Computed values

Lu_Y (site 2 of 2) in rhombohedral Gd3YO6 (No. 148) (1 in every 4 substituted) was studied in TASK, where its total magnetic moment per cell equals 84 μB and its largest on-site spin moment equals 6.747 μB. Within DFT (PBEsol), trigonal HgAs2 (No. 164) is found to have a Hill shear modulus of 17.57 GPa, a Young's modulus (Voigt–Reuss–Hill average) of 46.09 GPa, a stiffness matrix element C11 of 86.82 GPa, a stiffness matrix element C12 of 20.06 GPa, a stiffness matrix element C13 of 32.89 GPa and a stiffness matrix element C33 of 40.93 GPa. Within r2SCAN meta-GGA, neutral V_Cl in cubic caesium hexachloroosmate (Cs2OsCl6) (No. 225) (36 atoms/cell) (remark: doubtful: the cells may differ in a second way, such as a distortion that only some of them made, so their differences needn't come from the stated change) is found to have a density of states within about 0.4 eV of the Fermi energy of 0.352 states/eV per atom. Within MACE-MPA-0 (machine-learned potential), monoclinic ordered Hf1.5Zr2.5CN (No. 5) is found to have an enthalpy of formation of -0.9 eV atom⁻¹. Within r2SCAN+rVV10, a neutral Sc-on-Y antisite in YSc2AlN4 (R-3m) (32-atom cell, from the pure elements) is found to have a formation enthalpy of -0.8 eV. Al_Sn (site 2 of 2) in monoclinic ordered Sr0.25Ca0.75SnO3 (No. 6) (1 in every 8 substituted) was studied in HSE06 hybrid DFT (remark: doubtful: it includes the strain energy of another functional's geometry), where its substitution energy equals -0.8 eV. Within DFT-LDA, a (11-20)-cut slab of Fe6Co (approximately 10 Å thick, {321} in cubic notation, with manganese replacing the outermost iron) is found to have a net magnetization of 2.3 μB per atom. Within HSE06 hybrid DFT, the (10-10) surface of IrCo5 (P-62m) (3.8 Å film) (remark: doubtful: the run may have ended in a false, metastable or unconverged electronic or spin state) is found to have a WF of 4.1 eV. orthorhombic BeCdSe2(100) (No. 31) (5.8 Å thin film) was studied in r2SCAN+SOC, where its ionization energy equals 6.1 eV. Within PET-OMat-S (machine-learned potential), Heusler TiFe2Ga is found to have a volume per atom of 12 A^3/atom. In experiments on TiFe2Ga (Fm-3m), the volume is 12.54 Å³/atom (diffraction). Neutral V_Ga in trigonal Fe6Ga2B (No. 157) (27 atoms/cell) was studied in r2SCAN meta-GGA, where its density of states within about 0.4 eV of the Fermi energy equals 0.441 states/eV per atom, its spin polarization P close to the Fermi level equals -45.18 % and its largest on-site spin moment equals 2.865 μB. Within BEEF-vdW, tetragonal WFe5Al4 (No. 123) is found to have a net magnetization of 0.1 μB per atom.